Computed values

compound & symmetry & functional & volume per atom [Å^3/atom] & lab value \\
\hline
CClN & R3m & LDA & 17.4 & CClN (Pmmn): volume 21.63 Å³/atom (diffraction) \\